Ag2CuF4 [Cmce] was studied in PBEsol+DMFT, where its theoretical bandgap energy equals 1.95 eV. VCu3 [P4/mmm] was studied in OFR2, where its theoretical bandgap energy equals 0.00 eV. Pd2Pb [P6_3/mmc] was studied in rSCAN, where its theoretical bandgap energy equals 0.00 eV. Within hybrid DFT (HSE06), rutile MoO2 [P42/mnm] (-1.5% biaxial strain in the (110) plane) is found to have a theoretical bandgap energy of 0.00 eV. HgInSb [C2/m] was studied in PBEsol+D3(BJ), where its theoretical bandgap energy equals 0.00 eV. In5Ga3Se8 [P3m1] (uniaxially strained by +2% along [11-20]) was studied in HSE06@PBE, where its theoretical bandgap energy equals 0.95 eV. ReCr8 [I4/mmm] was studied in TPSS, where its theoretical bandgap energy equals 0.00 eV. Ga2PN [Pmc2_1] was studied in hybrid DFT (HSE06), where its theoretical bandgap energy equals 0.99 eV. Within TPSS, SrMg3PbN4 [Cm] (uniaxially strained by -3% along [001]) is found to have a theoretical bandgap energy of 0.41 eV. AuSi4Sb2 [C2/m] ((001) biaxial strain, ε = -2%) was studied in hybrid DFT (HSE06), where its theoretical bandgap energy equals 0.00 eV. HfOS [P2_13] (uniaxially strained by -3% along [001]) was studied in DFT-PBEsol, where its theoretical bandgap energy equals 2.59 eV. Within DFT (r2SCAN), BaSbO3 [C2/m] (uniaxial ε_[001] = +2.25%, ε⊥ = 0) is found to have a theoretical bandgap energy of 0.95 eV. As measured, unstrained BaSbO3 (breathing-distorted cubic perovskite, Fm-3m) has a smallest direct gap of 2.54 eV (powder, 300 K, diffuse reflectance spectroscopy). Within DFT (r2SCAN), MgAuBi [P6_3/mmc] is found to have a theoretical bandgap energy of 0.00 eV. Within hybrid DFT (HSE06), Mn2RuAuSb2 [P-4m2] is found to have a theoretical bandgap energy of 0.00 eV. Within B3LYP, MgB2O4 [I4/m] is found to have a theoretical bandgap energy of 6.57 eV. Within DFT-PBEsol, CsKSn2As2 [P3m1] is found to have a theoretical bandgap energy of 0.32 eV.